First-principles data

* cubic cadmium phosphide (Ia-3, No. 206): DFT-PBEsol (remark: doubtful: the gap is so narrow that the bands may be crossed or inverted) computed Eg^dir 0.051 eV; vs experiment: Cd3P2 (tetragonal, P42/nmc): band gap 0.5 eV (approximate value)
* thortveitite-type lutetium pyrosilicate: HSE06@PBE computed Eg^dir 6.591 eV; vs experiment: optical gap 7.15 eV (10 K, exciton peak in synchrotron VUV luminescence excitation)
* tetragonal hafnium titanate (P-4m2, No. 115), keeping the HfSnO4 lattice: DFT-r2SCAN computed Eg^dir 2.702 eV
* MgSiAs2 (Pna21): HSE06@PBE computed Eg^dir 2.269 eV; vs experiment: MgSiAs2 (I-42d): band gap 1.83 eV